RbPtO6Cl (P312, #149), -0.5% [0001] uniaxial strain by v2-sregTM => theoretical minimum direct band gap 2.055 eV
K2AuBr2Cl2 (Cmmm, #65) by optB88-vdW => incompressibility 16 GPa
Ca2AgAu5Ga4 (Immm) by DFT (r2SCAN) => formation energy from the elements -0.46 eV atom⁻¹
CrB-type vanadium monoboride (Cmcm, #63), -2.4% [010] uniaxial strain by AM05 (remark: without LO-TO splitting) => highest-frequency Γ mode without LO–TO splitting 815 1/cm
Ge4RuP4 (P1, #1), +3% biaxial strain parallel to (001) by TPSS => theoretical VBM–CBM gap 0.96 eV
TaRu3AlZn (I4/mmm, #139) by DFT (r2SCAN) => formation energy from the elements -0.48 eV atom⁻¹
Ca2ZnNi2 (Immm, #71) by SevenNet-l3i5 (machine-learned potential) => minimum optical phonon frequency ω_min at the Γ point (imaginary modes negative) 98.24 1/cm
2H-SnS2 (P-3m1), -1.5% biaxial strain in the (0001) plane by DD-r2SCANH => theoretical minimum direct band gap 3.030 eV; vs experiment: unstrained SnS2 (CdI2 type (C6), P-3m1): smallest direct gap 2.88 eV (direct transition, optical absorption)
MgHfZn2 (Fm-3m, #225) by BEEF-vdW => density of electronic states g(E) within roughly 0.2 eV on either side of the Fermi level 0.307 states/eV per atom, average vF 5.612 10⁵ m/s, intraband plasma frequency ωp (isotropic average) 4.158 eV, ⟨ρλ⟩ (orientational average) 18.82 10⁻¹⁶ Ω m²
Mg2ScPd3 (P4/mmm) by DFT (r2SCAN) => atomic volume 16.5 A^3/atom
Cd2SnSiP4 (I-4), -2.4% biaxial strain in the (110) plane by mBEEF => atomic volume 22.6 A^3/atom
PdAu2Zn (I-4m2, #119) by MACE-MPA-0 (machine-learned potential) => stiffness matrix element C44 38.35 GPa, VRH Poisson's ratio 0.437
TaRh (P4/mmm, #123) by DFT (r2SCAN) => theoretical density 15.09 g/cm3, avg. NN distance rNN 2.783 Å, a-axis lattice constant 2.857 Å, lattice parameter c 3.827 Å, mean distance between the rhodium site and the 12 closest atoms 2.807 Å
8H-zinc sulphide, -0.8% biaxial strain parallel to (11-20) by DFT (r2SCAN) => minimum optical phonon frequency ω_min at the Γ point (imaginary modes negative) 33.52 1/cm, average electronic part of the relative permittivity 5.423, long-wavelength refractive index n∞ averaged over polarisation directions 2.329; vs experiment: unstrained ZnS (phase not stated): electronic permittivity 5.07 (300 K), refractive index 2.36 (at 600 nm)
Ni2HfGe2 (I4/mmm, #139) by DFT (r2SCAN) => formation energy from the elements -0.48 eV atom⁻¹
HfCuGa5 (P4/mmm) by WC => density of electronic states g(E) within roughly 0.2 eV on either side of the Fermi level 0.339 states/eV per atom
V2Ru3Cu (P4/mmm, #123) by DFT-PBEsol => minimum optical phonon frequency ω_min at the Γ point (imaginary modes negative) 91.18 1/cm, phonon resistivity ρph perpendicular to c at T = 300 K 18.10 μΩ cm, 300 K lattice-scattering resistivity along c 23.33 μΩ cm, EPC constant λ 0.298, mean free path of electrons at 300 K 9.535 nm
ordered Si0.5Sn0.25Ge0.25 (Cc, #9), +2% [001] uniaxial strain by DFT (LDA) => atomic volume 23.2 A^3/atom
Ta2VRh (P4/mmm) by optPBE-vdW => formation energy from the elements -0.30 eV atom⁻¹
LuH2Se2Cl (P21/m) by MACE-MPA-0 (machine-learned potential) => formation energy from the elements -1.03 eV atom⁻¹
YLaRu2Sn2 (P4mm, #99), in the unit cell of CaLaRu2Sn2 by DFT-PBEsol => phonon resistivity ρph perpendicular to c at T = 300 K 60.48 μΩ cm, 300 K lattice-scattering resistivity along c 72.15 μΩ cm, EPC constant λ 0.382, mean free path of electrons at 300 K 3.823 nm
Au2InAg2Sb (P-4m2, #115) by SOGGA => formation energy from the elements 0.00 eV atom⁻¹
chalcopyrite CuBS2 by DFT (r2SCAN) => atomic volume 14.0 A^3/atom
monoclinic aluminum niobate (C2/m, #12) by DD-RSH-CAM => theoretical minimum direct band gap 6.950 eV
Sc6In3PN2 (C2/m, #12) by DFT (r2SCAN) => density of electronic states g(E) within roughly 0.4 eV on either side of the Fermi level 0.405 states/eV per atom
CaNi3Al2 (P6/mmm, #191), under 8 GPa by DFT (r2SCAN) => theoretical VBM–CBM gap 0.00 eV
CdNiSnSe4 (I-4), on the lattice of CdZnSnSe4 by hybrid DFT (HSE06) (remark: doubtful: the run may have ended in a false, metastable or unconverged electronic or spin state) => theoretical VBM–CBM gap 0.00 eV
K2CaHfS4 (P2/m, #10) by sX-LDA => me* 0.51 m_e
Nb6IrPt (Pm-3, #200) by WC => density of electronic states g(E) within roughly 0.4 eV on either side of the Fermi level 0.917 states/eV per atom
Ba2SrF6 (Immm, #71) by r2SCAN+rVV10 => formation energy from the elements -4.23 eV atom⁻¹
Mg2SO (Cmmm, #65) by hybrid DFT (HSE06) => atomic volume 17.3 A^3/atom
Nowotny–Juza lithium zinc arsenide, under 3 GPa by PBEsol on HSE06 bands with spin–orbit coupling => spherically averaged electron mobility μn (300 K) 270.9 cm²/Vs, p-type carrier mobility at 300 K (orientational average) 254.5 cm²/Vs; vs experiment: LiZnAs (F-43m): hole mobility 30 cm²/(V s) (1e+17 carriers per cm³, 295 K, Hall mobility, Hall effect); LiZnAs (F-43m) at ambient pressure: electron mobility 4.8 cm²/(V s)